First-principles data

In experiments on AgIn2 (I4/mcm), a = 6.883, c = 5.615 Å (CuAl2 type). Within PBE, AgIn₂ [I4/mcm] is found to have a theoretical density of 7.465 g/cc, an average nearest-neighbour interatomic distance of 2.796 Å, a lattice constant a of 7.431 Å, a unit-cell parameter c of 5.438 Å and a minimum distance from Ag to any other atom of 2.719 Å. Measurements on NiSbTb (F-43m) find a = 6.327 Å (diffraction). half-Heusler NiSbTb was studied in PBE, where its theoretical density equals 8.653 g/cc, its average nearest-neighbour interatomic distance equals 2.766 Å, its lattice constant a equals 6.387 Å and its ⟨d⟩ from the Tb site to its 4 NNs equals 2.766 Å. Within PBEsol, NiO₂Sr [Cmcm] (AFM stacking of FM (100) layers) is found to have a theoretical density of 5.411 g/cc and an average nearest-neighbour interatomic distance of 2.017 Å. Within PBE, Al₂O₆ScY [P2₁/c] is found to have a theoretical density of 4.083 g/cc, an average nearest-neighbour interatomic distance of 1.862 Å, a lattice constant a of 8.459 Å, a cell length b of 5.208 Å, a unit-cell parameter c of 5.257 Å and an interaxial angle β in the conventional cell of 94.59 deg.